First-principles data

PBE+D3 predicts that CdO (Fm-3m) (remark: doubtful) has a N(E) within ~0.4 eV of EF of 0.044 states/eV per atom.

GGA-PBE gives Lu2HfB6 (R-3m) a N(E) within ~0.4 eV of EF of 0.231 states/eV per atom.

GGA-PBE gives pyrite-type rhodium diselenide (Pa-3, no. 205) a N(E) within ~0.4 eV of EF of 0.673 states/eV per atom.

TPSS predicts that AlB2-type scandium diboride has a N(E) within ~0.4 eV of EF of 0.285 states/eV per atom.

GGA-PBEsol gives HfTi3H8 (I4/mmm, no. 139) a N(E) within ~0.4 eV of EF of 0.364 states/eV per atom, a highest Γ-point phonon frequency of the simulation cell of 1406 cm^-1 and a TiH2–HfH2 mixing energy (I4/mmm endmembers as reference) of 4.827 meV/atom.

GGA-PBE predicts that aluminium diboride (P6/mmm, no. 191) has a N(E) within ~0.4 eV of EF of 0.125 states/eV per atom.

GGA-PBEsol predicts that MgZn3 (P63/mmc, no. 194) has a N(E) within ~0.4 eV of EF of 0.252 states/eV per atom and a highest Γ-point phonon frequency of the simulation cell of 269.8 cm^-1.

GGA-PBEsol predicts that CoNi3Al4 (Im-3m) has a N(E) within ~0.4 eV of EF of 0.530 states/eV per atom, a spin polarization near EF of -8.70 %, a maximum site-projected spin moment of 0.446 μB and a NiAl–CoAl mixing energy (Pm-3m endmembers as reference) of 15.15 meV/atom.

WC gives Sc2AgRh (P4/mmm) a N(E) within ~0.4 eV of EF of 0.706 states/eV per atom.

LDA predicts that gold diantimonide (Pa-3, no. 205) (P = 2 GPa) has a N(E) within ~0.4 eV of EF of 0.394 states/eV per atom.

LDA predicts that B2 TiOs (Pm-3m) has a N(E) within ~0.4 eV of EF of 0.226 states/eV per atom.

GGA-PBEsol predicts that hcp aluminium (P63/mmc, no. 194) has a N(E) within ~0.4 eV of EF of 0.410 states/eV per atom, an unscreened plasma energy averaged over polarisation directions of 12.77 eV, an intraband plasma frequency ωp (E ∥ ab) of 12.52 eV, an intraband plasma frequency ωp (E ∥ c) of 13.25 eV, a direction-averaged ρλ of 4.768 10⁻¹⁶ Ω m² and an in-plane ρλ product of 4.961 10⁻¹⁶ Ω m². As measured, Al (Fm-3m) has a plasma energy of 15.3 eV (Drude fit to optical data), a plasma energy of 14.98 eV and a product of resistivity and mean free path of 7.6 10⁻¹⁶ Ω m² (single crystal, by Fuchs' model, residual resistivity against thickness). As measured, Al (fcc, Fm-3m) has a plasma energy of 14.75 eV (optical).

vdW-DF-cx gives ScPbS2 (P4/mmm, no. 123) a N(E) within ~0.4 eV of EF of 0.525 states/eV per atom.

r²SCAN predicts that BaPd2As2 (Fmmm, no. 69) has a N(E) within ~0.4 eV of EF of 0.454 states/eV per atom.

GGA-PBE predicts that NbW (Pm-3m, no. 221) (superlattice with a 1 + 1 repeat) has a N(E) within ~0.4 eV of EF of 0.623 states/eV per atom, an unscreened plasma energy averaged over polarisation directions of 8.337 eV and a direction-averaged ρλ of 6.694 10⁻¹⁶ Ω m².

GGA-PBE gives Li2AlZn (Pmma, no. 51) (superlattice with a 2 + 2 repeat) a N(E) within ~0.4 eV of EF of 0.230 states/eV per atom.

revTPSS predicts that LiZn3 (P63/mmc, no. 194) (remark: doubtful) has a N(E) within ~0.4 eV of EF of 0.237 states/eV per atom.

GGA-PBE gives rock-salt TaC (Fm-3m) a N(E) within ~0.4 eV of EF of 0.311 states/eV per atom.

GGA-PBEsol predicts that Cu3Au-type PtCu3 has a N(E) within ~0.4 eV of EF of 0.409 states/eV per atom, an isotropic shear modulus μ (Hill approximation) of 63.67 GPa, a Hill-averaged Young's modulus of 172.5 GPa, a C11 of 244.8 GPa, a C12 of 174.0 GPa and a C44 of 94.32 GPa.

GGA-PBEsol predicts that Rb (Im-3m) has a N(E) within ~0.4 eV of EF of 0.899 states/eV per atom, an isotropic shear modulus μ (Hill approximation) of 0.82 GPa, a Hill-averaged Young's modulus of 2.24 GPa, a C11 of 3.24 GPa, a C12 of 2.82 GPa and a C44 of 1.83 GPa. In the lab, it shows a shear modulus of 0.91 GPa (bcc, 298 K), a Young's modulus of 2.35 GPa (bcc), a C11 of 2.96 GPa (single crystal, 298 K), a C12 of 2.5 GPa (bcc, 298 K) and a C44 of 1.7 GPa (bcc, 298 K).

LDA predicts that Hf4CN3 (Pm-3m, no. 221) (remark: doubtful) has a N(E) within ~0.4 eV of EF of 0.255 states/eV per atom.

GGA-PBEsol predicts that rock-salt hafnium(III) nitride (Fm-3m, no. 225) has a N(E) within ~0.4 eV of EF of 0.298 states/eV per atom, an unscreened plasma energy averaged over polarisation directions of 9.319 eV and a direction-averaged ρλ of 6.507 10⁻¹⁶ Ω m². In experiments on HfN (Fm-3m), the plasma energy is 8.01 eV (film, 295 K, Drude-Lorentz fit to published optical spectra).

rev-vdW-DF2 gives rock-salt yttrium monoarsenide (Fm-3m, no. 225) a N(E) within ~0.4 eV of EF of 0.118 states/eV per atom.

GGA-PBE gives nickel diselenide (Pa-3, no. 205) a N(E) within ~0.4 eV of EF of 0.669 states/eV per atom.

GGA-PBE gives Zr3ScN4 (Pm-3m, no. 221) (remark: doubtful) a N(E) within ~0.4 eV of EF of 0.287 states/eV per atom.

GGA-PBEsol predicts that Mg5Al3 (Amm2, no. 38) has a N(E) within ~0.4 eV of EF of 0.419 states/eV per atom and a highest Γ-point phonon frequency of the simulation cell of 297.9 cm^-1.

r²SCAN predicts that A15 trimolybdenum silicide has a N(E) within ~0.4 eV of EF of 0.462 states/eV per atom.

MS2 predicts that rock-salt ZrC (Fm-3m) has a N(E) within ~0.4 eV of EF of 0.144 states/eV per atom.

GGA-PBE gives TaMo (P4/mmm, no. 123) (superlattice with a 3 + 3 repeat) a N(E) within ~0.4 eV of EF of 0.689 states/eV per atom.

GGA-PBEsol predicts that rock-salt scandium(III) nitride (Fm-3m, no. 225) has a N(E) within ~0.4 eV of EF of 0.040 states/eV per atom, an isotropic shear modulus μ (Hill approximation) of 166.5 GPa, a Hill-averaged Young's modulus of 396.7 GPa, a C11 of 429.9 GPa, a C12 of 106.3 GPa and a C44 of 169.8 GPa.

GGA-PBE gives hexagonal niobium diboride a N(E) within ~0.4 eV of EF of 0.346 states/eV per atom.

GGA-PBEsol predicts that rock-salt zirconium(III) nitride (Fm-3m, no. 225) has a N(E) within ~0.4 eV of EF of 0.321 states/eV per atom, an unscreened plasma energy averaged over polarisation directions of 8.935 eV and a direction-averaged ρλ of 6.558 10⁻¹⁶ Ω m². Measurements on ZrN (Fm-3m) find a plasma energy of 8.07 eV (at room temperature, by spectroscopic ellipsometry, on an epitaxial film).